Computed values

compound, symmetry, system, observed, functional, remark, result
Hf₂Zr₂C₃O, R3̄m, -, -, PBEsol, -, heat of formation -1.4 eV atom⁻¹
Cs₂NiCl₅, P4/mmm, -, -, r²SCAN, -, directionally averaged hole effective mass (harmonic mean) 0.970 m_e; Hill shear modulus 9.00 GPa; Young's modulus E in the Hill approximation 22.14 GPa; largest atomic spin magnetic moment 0.808 μ_B; ν (Hill average) 0.231; polycrystalline longitudinal elastic wave velocity vl 2.832 km s⁻¹
Mn₃PtN, P4̄m2, -, Mn3PtN (Pm-3m): volume 12.53 Å³/atom (diffraction), r²SCAN, -, atomic volume 12 Å³ per atom
Ba₂SrCl₆, P6̄2m, -, -, HSE06, -, C33 53.44 GPa; C44 18.12 GPa; ν (Hill average) 0.310; polycrystalline longitudinal elastic wave velocity vl 3.910 km s⁻¹; S-wave velocity of the polycrystalline material 2.053 km s⁻¹; Debye temperature (elastic) 225.0 K
C₆Br₆, P2₁/c, (100) in-plane biaxial strain of +0.75%, -, rVV10, -, effective mass of electrons 0.54 m_e
GeSe₂ (germanium diselenide), P3₁21, -, -, HLE17, -, effective mass of electrons 0.83 m_e
As2O3, R3m, -3% uniaxial strain along [1-100], -, r²SCAN+D3(BJ), -, directionally averaged hole effective mass (harmonic mean) 1.131 m_e; energy relative to the unstrained structure 6.725 meV atom⁻¹; applied uniaxial stress (σ > 0 for tension) -3.923 GPa
Fe₃Si (triiron silicide), Fm3̄m, +2.4% strain applied along the [001] axis, unstrained Fe3Si (Fm-3m): ordered moment 2.2 μB (for Fe), PBEsol, -, average DOS within approximately ±0.2 eV of the Fermi level 0.909 states/eV per atom; Fermi velocity averaged over the Fermi surface 2.143 10⁵ m/s; near-EF spin polarization 12.68 %; largest atomic spin magnetic moment 2.489 μ_B; energy relative to the unstrained structure 3.135 meV atom⁻¹; applied uniaxial stress (σ > 0 for tension) 3.727 GPa
In₃Ga₄SbAs₆, R3m, (0001) in-plane biaxial strain of +1%, -, r²SCAN, -, lattice parameter along the a axis 4.234 Å; lattice parameter c 71.65 Å; density ρ 5.351 g/cm³; avg. NN distance rNN 2.514 Å; minimum first-shell distance around Sb 2.617 Å; longest center-to-vertex distance in the Sb coordination polyhedron 2.828 Å
NbIr₂Cu₃Al₂, P3m1, -, -, SevenNet-0 (machine-learned potential), -, bulk elastic modulus 164 GPa
Ta₂Ga, I4/mmm, -, -, PBEsol, -, average DOS within approximately ±0.2 eV of the Fermi level 0.783 states/eV per atom; Fermi velocity averaged over the Fermi surface 3.231 10⁵ m/s; Hill shear modulus 82.41 GPa; Young's modulus E in the Hill approximation 215.8 GPa; C11 256.9 GPa; C12 178.0 GPa
CoAuCuIn₃, P3̄m1, -, -, r²SCAN, -, heat of formation 0.0 eV atom⁻¹
Cs2SiF2Br2Cl2, Fmmm, -, -, HSE06, -, calculated band-gap energy 5.2 eV
Y₉Al₃SO₂, P3̄m1, -0.75% strain applied along the [0001] axis, -, r²SCAN, -, atomic volume 23 Å³ per atom
Bi₃InS₆, Cmc2₁, -, -, optB88-vdW, doubtful: it includes the strain energy of another functional's geometry, heat of formation -0.6 eV atom⁻¹
CoNi₂Ga, P4/mmm, (001) in-plane biaxial strain of -2%, -, PBEsol, -, lowest ω_opt(Γ) (< 0 if imaginary) 163.0 1/cm